Computed values

At the vdW-DF-C09 level, intermetallic Pd3InSn2 (space group P4mm, #99) shows a density of electronic states g(E) within roughly 0.2 eV on either side of the Fermi level of 0.269 states/eV per atom. At the HSE06 level, Fe2P-type Pd2Si (+1.5% [11-20] uniaxial strain) shows a cell volume per atom of 14.0 Å³/atom. In the lab, unstrained Pd2Si (P-62m) shows a volume of 13.94 Å³/atom (diffraction). At the r²SCAN level, HgAsP (space group P3m1) (remark: doubtful: it relaxed to a cell whose proportions differ from the given one's by over 8%) shows a Hill-averaged shear modulus GH of 12.42 GPa, a modulus of elasticity (Hill average) of 31.93 GPa, a single-crystal elastic constant C11 of 95.99 GPa, a single-crystal elastic constant C12 of 18.34 GPa and a single-crystal elastic constant C13 of 7.43 GPa. At the rMS-RPBEl level, intermetallic ScPtPdCu (space group Pmmm, #47) shows a density of electronic states g(E) within roughly 0.2 eV on either side of the Fermi level of 0.186 states/eV per atom and a ⟨vF⟩ of 4.705 10⁵ m/s. At the WC level, Pd3PtSe6Te2 (space group P1, #1) shows a density of electronic states g(E) within roughly 0.4 eV on either side of the Fermi level of 0.412 states/eV per atom. At the r²SCAN level, Ga2AlB2As5 (space group Cm) (+0.5% biaxial strain in the (010) plane) shows a longest B–neighbour distance in the first coordination sphere of 2.220 Å and a perpendicular strain ε⊥ along the (010) normal of -0.212 %. According to HSE06, CoRuCu10 (space group Pm) has a calculated band gap of 0.00 eV. According to LDA, intermetallic NpSn3 (space group P4/mmm, #123) has a cell volume per atom of 23.1 Å³/atom. When NpSn3 (Pm-3m) is measured, the volume is 24.77 Å³/atom (diffraction). At the EAM (force field) level, intermetallic Ti5Mo4Ni (space group P4/mmm, #123) shows a softest optical mode frequency at q = 0 (negative if unstable) of 71.75 1/cm. At the PBEsol level, a sheet of Nb2S2SeTe shows an E_form of -0.88 eV/atom. According to GW (G₀W₀@r2SCAN), C10H4Cl2N2S (space group P-1, #2) (at p = 1.5 GPa) has a calculated band gap of 3.15 eV. At the LDA level, intermetallic CrPt2Ag (space group P4/mmm, #123) (remark: doubtful: it includes the strain energy of another functional's geometry) shows an E_form of -0.11 eV/atom. At the PET-OMat-S (machine-learned potential) level, Cu2S4SiSr (space group P-42c, #112) (at p = 3 GPa) shows a cell volume per atom of 20.6 Å³/atom. At the PET-OMat-S (machine-learned potential) level, intermetallic Ba2Ir3Pt (space group C2/m, #12) shows a Hill-averaged shear modulus GH of 42.78 GPa, a modulus of elasticity (Hill average) of 114.2 GPa, a frequency of the highest optical mode at Γ in the computed cell of 143.6 1/cm, an energy relative to the R-3m ordering of -3.148 meV per atom, a Voigt-Reuss-Hill Poisson ratio ν_VRH of 0.334 and a polycrystalline longitudinal sound velocity of 3.545 km s⁻¹. According to r²SCAN, ZnN6 (space group C2) (-3% biaxial strain in the (001) plane, other dimensions held) (remark: doubtful) has an average electron effective mass of 0.96 m_e. At the WC level, intermetallic MgInSnBi (space group P4mm, #99) (remark: doubtful: it includes the strain energy of another functional's geometry) shows an E_form of -0.07 eV/atom. According to PBEsol, Cu4MnSi2S7 (space group C2) has an average electron effective mass of 2.42 m_e. At the PBEsol+D3(BJ) level, the silver aluminum sulfide AgAlS2 (space group Aem2, #39) (remark: doubtful: it includes the strain energy of another functional's geometry) shows an energy relative to the I-42d ordering of 64.65 meV per atom. At the BEEF-vdW level, intermetallic Cd2AuZn3 (space group R-3m, #166) (+1% (0001) biaxial strain) shows a density of electronic states g(E) within roughly 0.2 eV on either side of the Fermi level of 0.253 states/eV per atom. According to r2SCAN+D3(BJ), AsGa3In3P5 (space group Pm, #6) has an E_form of -0.33 eV/atom. According to r²SCAN, the rubidium sodium nickel fluoride Rb2NaNiF6 (space group Fm-3m, #225) has a density of electronic states g(E) within roughly 0.2 eV on either side of the Fermi level of 0.477 states/eV per atom, a spin polarization ratio near the Fermi energy of 100 % and a highest spin magnetic moment among all atomic sites of 0.959 μB. At the r²SCAN level, the strontium iron nitride SrFeN2 (space group Cmce, #64) (+0.75% (100) biaxial strain) shows a cell volume per atom of 14.1 Å³/atom. At the SevenNet-l3i5 (machine-learned potential) level, the strontium tantalum oxide Sr2Ta2O7 (space group Cmc21, #36) (-1.5% [010] uniaxial strain) shows a cell volume per atom of 14.3 Å³/atom. Experimentally, unstrained Sr2Ta2O7 (Cmc21) has a volume of 13.84 Å³/atom (diffraction). According to r²SCAN, GeS4Se6Sn4 (space group P3m1, #156) (+3.6% [0001] uniaxial strain) (remark: doubtful: the gap is so narrow that the bands may be crossed or inverted) has a calculated direct gap Eg,dir of 0.607 eV.